Calculated properties

rhombohedral LaInSe2 in R3m, #160 / PET-OMat-S (machine-learned potential) / lowest optical-branch frequency at the BZ center (negative for an imaginary mode): 39.67 cm⁻¹
WOCl4 in P-1 / PET-OMAD-S+D3(BJ) (machine-learned potential) (remark: without LO-TO splitting) / top zone-centre optical mode: 1017 cm⁻¹
Al3BP3As in Pmm2, +0.75% biaxial strain in the (001) plane / r2SCAN (remark: doubtful) / total (electronic + ionic) dielectric constant: 10.3
hexagonal NaScCdH6 in P-6, #174 / PBEsol / ΔE_f: -0.21 eV atom⁻¹
rhombohedral CsBiS2 in R3m, #160 / GW (G₀W₀@HSE06) / calculated direct gap E_g,dir: 2.590 eV [experiment: CsBiS2 (β, CsSbS2 type, P21/c): band gap 1.43 eV]
cubic ordered KMg0.5Zn0.5F3 in Fm-3m, #225 / LDA / bulk modulus B_0: 91 GPa
Li2NiO2 in P-3m1 / r2SCAN / volume: 8.3 Å^3/atom [experiment: Li2NiO2 (Immm): volume 9.39 Å³/atom (diffraction)]
In6N2P2SbAs in P1 / r2SCAN / density: 5.747 g/cc / mean distance to the closest neighbouring atom: 2.336 angstrom / lattice constant a: 6.973 angstrom / b lattice parameter: 6.975 angstrom / c lattice constant: 7.052 angstrom / average nearest-neighbor distance around As (CN = 4): 2.640 angstrom